Calculated properties

Q: What does r2SCAN+D4 give for gadolinium dichloride (GdCl₂) (No. 160) (remark: the magnetic order is undecided)?
A: The largest atomic magnetic moment is 7.30 Bohr magnetons, the volume magnetization μ0M is 1.17 T and the energy of the lowest non-ferromagnetic order relative to the ferromagnetic state is 0.0 meV per magnetic atom.

Task: estimate the r2SCAN+U result for lanthanum gadolinium iron oxide (LaGdFe₂O₆) (No. 26) (remark: the magnetic order is undecided).
Answer: largest atomic magnetic moment 6.87 Bohr magnetons, volume magnetization μ0M 0.00 T and energy of the lowest non-ferromagnetic order relative to the ferromagnetic state -151.7 meV per magnetic atom

Q: What does DFT-r2SCAN give for yttrium rhenium oxide (Y₂Re₂O₇) (No. 227)?
A: The largest atomic magnetic moment is 1.42 Bohr magnetons, the volume magnetization μ0M is 0.00 T and the energy of the lowest non-ferromagnetic order relative to the ferromagnetic state is -78 meV per magnetic atom.

Task: estimate the r2SCAN+rVV10 result for cadmium manganese iron sulfide (Cd₂Mn₃Fe₂S₈) (No. 8).
Answer: largest atomic magnetic moment 4.08 Bohr magnetons, volume magnetization μ0M 0.18 T and energy of the lowest non-ferromagnetic order relative to the ferromagnetic state -286 meV per magnetic atom

Q: What does DFT-r2SCAN give for MnSn2Se3 (P21/m)?
A: The largest atomic magnetic moment is 4.14 Bohr magnetons, the volume magnetization μ0M is 0.00 T and the energy of the lowest non-ferromagnetic order relative to the ferromagnetic state is -366.6 meV per magnetic atom.

Q: What does DFT-r2SCAN give for Fe₄Cs₇As₄Cl₅ (No. 123)?
A: The largest atomic magnetic moment is 2.92 Bohr magnetons, the volume magnetization μ0M is 0.00 T, the abs(P(EF)) is 0.0 % and the energy of the lowest non-ferromagnetic order relative to the ferromagnetic state is -368 meV per magnetic atom.

Task: estimate the r2SCAN+U result for TbCu3Fe4O12 (Im-3) (remark: 4f moments left out).
Answer: largest atomic magnetic moment 3.90 Bohr magnetons, volume magnetization μ0M 0.00 T and energy of the lowest non-ferromagnetic order relative to the ferromagnetic state -199 meV per magnetic atom

Q: What does DFT-HSE06 give for CuRh2O4 (I41/amd)?
A: The largest atomic magnetic moment is 0.72 Bohr magnetons, the volume magnetization μ0M is 0.00 T and the energy of the lowest non-ferromagnetic order relative to the ferromagnetic state is -4 meV per magnetic atom.
In the lab, CuRh2O4 (I41/amd) shows an ordered moment of 0.56 μB (for Cu, reduced by quantum fluctuations, at 4 K, by neutron diffraction, on a powder).

Q: What does DFT-r2SCAN give for CeNiB4 (Cmmm) (remark: the magnetic order is undecided)?
A: The largest atomic magnetic moment is 0.22 Bohr magnetons, the volume magnetization μ0M is 0.11 T, the abs(P(EF)) is 8 % and the energy of the lowest non-ferromagnetic order relative to the ferromagnetic state is 2 meV per magnetic atom.

Task: estimate the DFT-r2SCAN result for rubidium sodium osmium oxide (Rb₃Na₂Os₂O₁₁) (No. 1) (remark: the magnetic order is undecided).
Answer: largest atomic magnetic moment 0.73 Bohr magnetons, volume magnetization μ0M 0.04 T and energy of the lowest non-ferromagnetic order relative to the ferromagnetic state 0.0 meV per magnetic atom

Task: estimate the DFT-r2SCAN result for gadolinium platinum sulfide (Gd₂Pt₅S₈) (No. 115).
Answer: largest atomic magnetic moment 6.96 Bohr magnetons, volume magnetization μ0M 0.00 T and energy of the lowest non-ferromagnetic order relative to the ferromagnetic state -2 meV per magnetic atom

Q: What does r2SCAN+rVV10 give for cobalt vanadium chloride (CoVCl₄) (No. 63)?
A: The largest atomic magnetic moment is 2.40 Bohr magnetons, the volume magnetization μ0M is 0.00 T and the energy of the lowest non-ferromagnetic order relative to the ferromagnetic state is -95 meV per magnetic atom.